First-principles data

ordered SrSiAs₁.₅P₀.₅ (C2, monoclinic) / PBEsol (remark: doubtful) / electron effective mass m*: 0.38 m0
BP (R-3m, rhombohedral) / B1WC / calculated electronic band gap: 1.57 eV [measured: BP (F-43m): band gap 2.0 eV (300 K)]
AlBN₂ (P3m1, trigonal) / r²SCAN / a-axis length: 2.857 Å / cell parameter along the c axis: 4.648 Å / crystallographic density D_x: 3.325 g/cc / average distance from each atom to its closest neighbor: 1.642 Å / smallest first-neighbour distance of boron: 1.518 Å / maximum distance from B to its first-shell neighbors: 1.518 Å
NaIrS₂ (P-3m1, trigonal) / HSE06 / calculated direct gap E_g,dir: 2.385 eV
Sr₂NiCuSb₂ (P-6m2, hexagonal), biaxial ε_∥ = +2.4%, (0001) plane / HSE06 / volume per atom: 26.7 A^3/atom
Ag2Ga2SSe3 (C2) / HSE06 / calculated direct gap E_g,dir: 1.589 eV
Sr₃AlPO₃ (P6₃/mmc, hexagonal) / SevenNet-0 (machine-learned potential) / volume per atom: 22.0 A^3/atom
AgCu₂AlO₄ (I-42m, tetragonal) / PBEsol / net spin moment: 0.25 μ_B/atom